| Compound | Space group | System | Method | Remark | Calculated energy gap [eV] | experiment |
|---|---|---|---|---|---|---|
| Sn2SSe3 | - | sheet | r2SCAN meta-GGA | - | 1.12 | - |
| CoNiSi4 | #166 | -0.5% biaxial strain parallel to (10-10) | DFT (PBEsol) | - | 0.00 | - |
| cubic germanium(II) telluride | #225 | - | PW91 | - | 0.39 | GeTe (amorphous): optical gap = 0.7 eV (amorphous) |
| Cu2InGaTe4 | #82 | +3% strain along [001], no Poisson relaxation | vdW-DF2 | doubtful: the gap is so narrow that the bands may be crossed or inverted | 0.06 | Cu2InGaTe4 (alloy, I-42d): band gap = 1.27 eV (film, optical absorption) |
| SrFBr | P63/mmc | - | GLLB-SC | - | 8.70 | - |
| ScInSe3 | #156 | - | PBE0 | - | 2.46 | - |
| cadmium pyroborate | #2 | +1.5% biaxial strain parallel to (010) | PBE+D3 | - | 2.39 | - |
| AlB5N6 | #8 | +2.4% biaxial strain parallel to (001) | DFT-LDA | - | 4.66 | - |
| TiSTe | - | 2D form, +3% uniaxial strain along the shortest lattice vector, other dimensions fixed | BLYP | doubtful: so small a gap may close between the k-points | 0.08 | - |
| RbYF4 | #166 | in the unit cell of KYF4 | DFT (PBE) | - | 7.47 | - |
| Mg2SeTe | Pmn21 | - | HSE06+D3(BJ) | - | 2.85 | - |
| Rb2CaH2Cl2 | #123 | in the unit cell of K2CaH2Cl2 | HSE06@PBE | - | 5.00 | - |
| Sc7YN8 | #12 | - | r2SCAN0 | - | 1.86 | - |
| SrPbNd4O8 | #38 | - | HSE06 hybrid DFT | doubtful | 3.96 | - |
| ZnHgSSe | #25 | -3% biaxial strain parallel to (001) | HSE06 hybrid DFT | - | 1.02 | - |
| ZrSnS3Se | P3m1 | +0.75% biaxial strain in the (0001) plane | HSE06@PBE | - | 1.35 | - |
| Al3PAs2 | #119 | in the unit cell of Ga3PAs2 | HSE06 hybrid DFT | - | 2.18 | - |
| dimanganese arsenide | #129 | uniaxial strain ε = -2.4% along [110] | DFT-LDA | - | 0.00 | - |
| ScAlGa6O12 | #1 | +0.75% biaxial strain parallel to (001) | HSE06 hybrid DFT | - | 4.17 | - |
| SiC3 | P-4m2 | - | GW (G0W0 from PBE) | - | 2.22 | - |
| Ni2CuSn | #216 | - | PBEsol+SOC | - | 0.00 | - |
| Rb2Mg2SbBi | P4mm | +2% uniaxial strain along [001], other dimensions held | GW (G0W0 from PBE) | - | 0.85 | - |
| ordered In0.5Ga0.5Se | - | 2D form, +1% uniaxial strain along the shortest lattice vector | HSE06@PBE | - | 2.36 | - |
| PtS | P42/mmc | +1.5% biaxial strain in the (100) plane | GW (G0W0 from PBE) | - | 0.99 | PtS (tetragonal, B17, P42/mmc): band gap = 0.64 eV (polycrystal, thermal gap, p-type) |